Calculated properties

According to HSE06+D3(BJ), monoclinic InCu7O4 (C2/m, No. 12) has a calculated band-gap energy of 1.17 eV.
At the HSE06 level, tetragonal aluminium niobate (P-4m2, No. 115) shows a calculated band-gap energy of 3.58 eV.
According to PBE+D3(BJ), monoclinic In3Ga5TeSe7 (Cm, No. 8) ((100) plane strained biaxially by +0.8%) has a calculated band-gap energy of 0.32 eV.
According to HSE06, a sheet of PbSnO2 (+0.75% uniaxial strain along the shortest lattice vector) (remark: doubtful: the step to a band edge, which was taken from another method's bands, may not hold here) has a calculated band-gap energy of 3.33 eV.
In experiments on InSe (P63/mmc), the band gap is 1.28 eV. According to GW (G₀W₀@PBE), beta-InSe (P63/mmc) has a calculated band-gap energy of 0.93 eV.
According to PBEsol, orthorhombic PdWS4 (Imma, No. 74) has a calculated band-gap energy of 0.00 eV.
According to HSEsol, trigonal Ge2Au2Te5 (P-3m1, No. 164) has a calculated band-gap energy of 0.00 eV.
According to HSE03, Sr4Hf3O10 (I4/mmm) has a calculated band-gap energy of 4.97 eV.